Calculated properties

HfTi<sub>2</sub>C (P6<sub>3</sub>/mmc, hexagonal), constrained to the Ti<sub>2</sub>AlC lattice by r2SCAN → nearest-neighbor distance averaged over all atoms 2.296 Å, mean bond length between the Hf site and its 12 nearest neighbours 2.975 Å
PtSn<sub>2</sub>Se<sub>6</sub> (P-31m, trigonal), biaxially strained by +1.5% in the (0001) plane by DD-RSH-CAM → calculated lowest direct bandgap 1.527 eV
In<sub>6</sub>P<sub>5</sub>As (Pmm2, orthorhombic) by PET-OMAD-S (machine-learned potential) → Debye temperature from elastic constants 279.0 K
aluminum selenide (Cc, monoclinic) by HSE06 → ΔE<sub>f</sub> -0.99 eV atom⁻¹ [observed: formation enthalpy = -569 kJ/mol, or -1.18 eV/atom (298 K, thermochemical tables)]